trigonal ordered SnSSe0.5Te0.5 (space group P3m1, trigonal), P3m1 ordering, 30% unlike pairs by PBE+D3(BJ) => density of states within about 0.4 eV of the Fermi level 0.255 states/eV per atom, energy relative to the P3m1 order with 40% unlike pairs 1.472 meV/atom
wurtzite SiGe (space group P63mc) by r²SCAN => calculated smallest direct gap 0.784 eV
cubic magnesium peroxide, biaxial ε∥ = +1%, (110) plane by HSE06@PBE => calculated smallest direct gap 6.615 eV [experimental value: MgO2 (Pa-3): optical gap 4.41 eV (nanostructure, UV-Vis absorption)]
orthorhombic SrTaNb2O6 (space group Amm2, orthorhombic) by PBEsol => formation energy -2.4 eV per atom
rhombohedral ordered Ge1.5Si1.5N4 (space group R3, rhombohedral), strained +3% in shear between [0001] and [11-20] by AM05 (remark: doubtful) => hole mass (harmonic mean over directions) 1.226 m_e
trigonal HfTa2CN2 (space group P3m1, trigonal) by PBEsol => density of states within about 0.2 eV of the Fermi level 0.364 states/eV per atom
hcp cobalt by LDA (VWN) => density of states within about 0.2 eV of the Fermi level 0.884 states/eV per atom, spin polarisation near the Fermi level -55.73 %, largest spin moment on one atom 1.579 μB [experimental value: ordered moment 1.72 μB (for Co, 0 K, neutron diffraction)]
CaCdAsCl (space group P-6m2) by MACE-MPA-0 (machine-learned potential) => bulk modulus 43 GPa
Mg3Zn5O8 (space group P3m1), +3% shear strain between [11-20] and [0001] by PBE => mean electron effective mass 0.23 electron masses
rhombohedral NiO (nickel oxide) (space group R-3m, rhombohedral), biaxial ε∥ = +1%, (0001) plane by PBEsol => volume 9 Å³ per atom [experimental value: unstrained NiO (Fm-3m): volume 9.12 Å³/atom (diffraction)]
monoclinic Li4TiCO6 (space group C2, monoclinic), biaxial ε∥ = -2%, (001) plane by PBEsol => hole mass (harmonic mean over directions) 2.194 m_e, energy relative to the unstrained cell 3.225 meV/atom, mean in-plane stress, positive in tension -2.652 GPa
LaYAl2O6 (space group R32), -1.2% biaxial strain in the (0001) plane by PBEsol => lattice constant a 5.246 Å, lattice constant c 12.93 Å, density 6.106 g/cm³, mean distance to the nearest neighbour 1.969 Å, shortest distance from La to its first shell of neighbours 2.381 Å, longest distance from La to its first shell of neighbours 2.381 Å
TaSiC2 (space group P63mc) by PET-MAD-S 1.6 (machine-learned potential) (remark: without LO-TO splitting) => highest zone-center phonon frequency 779 cm⁻¹
hexagonal K5AgSe3 (space group P-62m, hexagonal), biaxial ε∥ = +0.75%, (0001) plane by PBEsol (remark: without LO-TO splitting) => highest zone-center phonon frequency 169 cm⁻¹
ordered Mo0.75W0.25S2, two-dimensional (2D) nanosheet by PBE => lattice constant a 6.370 Å, mean distance to the nearest neighbour 2.412 Å, height between the outermost atoms 3.129 Å, shortest distance from Mo to its first shell of neighbours 2.410 Å, longest distance from Mo to its first shell of neighbours 2.417 Å
tetragonal Ru2CoPtSi8 (space group P4mm, tetragonal) by PBE => formation energy -0.4 eV per atom